compound & space group & case & theory & remark & result & expt. \\
\hline
In2GaP3 & P3m1 & -1.5% biaxial strain in the (0001) plane & HSE & - & calculated min. direct gap 1.484 eV & - \\
MgTaPd$_{6}$ & P4/mmm, #123 & - & GGA-PBEsol & - & V/N 14.9 Å^3/atom & - \\
Pb$_{4}$SSe$_{2}$Te & R3m, #160 & - & rev-vdW-DF2 & without LO-TO splitting & highest phonon wavenumber at q = 0 (without LO–TO splitting) 214 cm-1 & - \\
Rh & R$\bar{3}$m, #166 & - & r²SCAN & - & density of electronic states g(E) within roughly 0.2 eV on either side of the Fermi level 1.490 states/eV per atom; mean Fermi speed 4.100 10⁵ m/s; VRH shear modulus G 128.2 GPa; Hill Young's modulus E$_{H}$ 334.1 GPa; structural energy difference ΔE relative to the fcc phase 31.18 meV per atom; polycrystalline Poisson's ratio ν (Hill average) 0.302 & Rh (Fm-3m): Poisson's ratio = 0.26 (polycrystal, 295 K); Rh (fcc, Fm-3m): shear modulus = 147 GPa, Young's modulus = 379 GPa \\
NaCuS & P63/mmc & - & GGA-PBEsol & - & bulk modulus K 52 GPa & - \\
CuHg$_{2}$GaTe$_{4}$ & I$\bar{4}$, #82 & - & GGA-PBEsol & - & bulk modulus K 48 GPa & - \\
SrMgScPt$_{2}$ & I$\bar{4}$m2, #119 & - & HSE & without LO-TO splitting & highest phonon wavenumber at q = 0 (without LO–TO splitting) 298 cm-1 & - \\
HfIrCu & Cmcm, #63 & -1.6% isotropic strain within the (010) plane & HSE & - & density of electronic states g(E) within roughly 0.2 eV on either side of the Fermi level 0.447 states/eV per atom; strain energy 7.332 meV per atom; average in-plane stress (tensile positive) -4.627 GPa & - \\
NaSnH & P2$_{1}$/m, #11 & - & HSE12 & - & calculated min. direct gap 0.473 eV & - \\
SrAs$_{3}$ & C2/m, #12 & fixed SrP$_{3}$ cell & HSE & - & calculated min. direct gap 1.156 eV & - \\
Sr$_{2}$CuGa$_{3}$ & P$\bar{6}$m2, #187 & - & MS2 & - & calculated bandgap 0.00 eV & - \\
BaInGa$_{2}$Ge & Imm2, #44 & - & r2SCAN+D3(BJ) & - & density of electronic states g(E) within roughly 0.2 eV on either side of the Fermi level 0.260 states/eV per atom & - \\